How well do first-principles methods describe MnP3O9 (Pccn)?

Volume. Calculations give 12.83 Å³/atom with r2SCAN+U. In the lab it is 12.66 Å³/atom (diffraction).